Simulation summary

Formula & Space group & System & Theory & Result & expt. \\
\hline
Hf3TiN4 & P4/mmm & - & HSE06 & energy of formation -1.75 eV/atom & - \\
cubic GaN & - & (110)-plane biaxial strain: -1% & rMS-RPBEl & volume 11.3 Å³/atom & unstrained GaN (P63mc): volume 11.52 Å³/atom (diffraction) \\